Task: estimate the LDA result for MnCoNi2 (Pmmm, no. 47) (remark: doubtful: it includes the strain energy of another functional's geometry).
Answer: formation energy 0.05 eV per atom

Task: estimate the PBEsol result for YLuSi2O7 (C2) (+2.25% uniaxial strain along [010], other dimensions held).
Answer: energy relative to the unstrained cell 3.643 meV/atom and uniaxial stress, positive in tension 4.505 GPa

Task: estimate the LDA result for AsSe (Fm-3m).
Answer: volume 20.5 Å³ per atom
Measurements on AsSe (P21/c) find a volume of 26.68 Å³/atom (diffraction).

Task: estimate the PBEsol result for BaCaVO4 (I4mm) (+1.5% biaxial strain in the (100) plane).
Answer: volume 13.5 Å³ per atom

Task: estimate the MACE-MPA-0 (machine-learned potential) result for Ni3Cu3Sn2 (R3m, no. 160).
Answer: elastic constant C11 210.0 GPa, elastic constant C12 114.2 GPa, elastic constant C13 80.82 GPa, elastic constant C33 239.6 GPa and elastic constant C44 19.76 GPa

Task: estimate the PET-OMAD-S (machine-learned potential) result for InGa2AsBi2 (Cm, no. 8).
Answer: formation energy -0.02 eV per atom

Q: What does r2SCAN give for Ca3Hg2 (P4/mbm, no. 127) (+0.75% biaxial strain in the (110) plane)?
A: The density of states within about 0.2 eV of the Fermi level is 0.757 states/eV per atom.

Task: estimate the PET-OMAD-S (machine-learned potential) result for ordered Na0.5Li0.5Te (P6_3/mmc, no. 194).
Answer: volume 27.3 Å³ per atom

Q: What does PBE+D3(BJ) give for a sheet of In2SeS (remark: doubtful: it includes the strain energy of another functional's geometry)?
A: The formation energy is -0.46 eV per atom.

Task: estimate the PBEsol result for EuAgBi (P6_3/mmc, no. 194) (+1% biaxial strain in the (0001) plane).
Answer: lattice constant a 4.910 Å, lattice constant c 7.659 Å, density 9.736 g/cm³, mean distance to the nearest neighbour 3.030 Å, shortest distance from Bi to its first shell of neighbours 2.835 Å and longest distance from Bi to its first shell of neighbours 2.835 Å
In experiments on unstrained EuAgBi (P63/mmc), a = 4.877, c = 8.139 Å.

Task: estimate the PBE+U result for Gd2Ru3Ge5 (Ibam, no. 72).
Answer: largest spin moment on one atom 6.910 μB

Task: estimate the rVV10 result for SnMgO2 (P4mm).
Answer: formation energy -1.94 eV per atom